Simulation summary

[PET-OMat-S (machine-learned potential)] Ni2SiSe4 in Fd-3m, #227: volume = 19 Å³/atom
[PET-OMAD-S+D3(BJ) (machine-learned potential)] CFN in I4mm, #107, under an applied pressure of 2 GPa: volume = 14 Å³/atom
[MACE-MPA-0 (machine-learned potential)] Ba2IrO6 in Fm-3m: volume = 16 Å³/atom
[r2SCAN] Ag in Fm-3m: volume = 17 Å³/atom; vs lab value: volume 16.87 Å³/atom (diffraction)
[PBEsol] SrBaSeTe in R3m, #160: volume = 36 Å³/atom
[PBEsol] HfGeN2O in Cc, #9, -1% (001) biaxial strain: volume = 17 Å³/atom
[SevenNet-0 (machine-learned potential)] alpha-zinc phosphide, under an applied pressure of 20 GPa: volume = 16 Å³/atom; vs lab value: Zn3P2 (P42/nmc) at ambient pressure: volume 18.59 Å³/atom (diffraction)
[MS-PBEl] WGe2 (tungsten digermanide) in P6222, #180: volume = 15 Å³/atom
[r2SCAN] AuSrO2 in P4/mmm, #123: volume = 15 Å³/atom
[rVV10] TiW2S6 in P-6m2, #187: volume = 19 Å³/atom
[rVV10] NbS2 (niobium disulfide) in R-3m, #166, +2.4% (0001) biaxial strain: volume = 21 Å³/atom
[r²SCAN+D3(BJ)] C4S6 in P21/c: volume = 19 Å³/atom; vs lab value: volume 19.62 Å³/atom (293 K, diffraction)